GdIn (P4/mmm): theory against experiment

Volume: calculated: DFT (r2SCAN) 26.9 Å³/atom | measured: 26.70 Å³/atom (diffraction)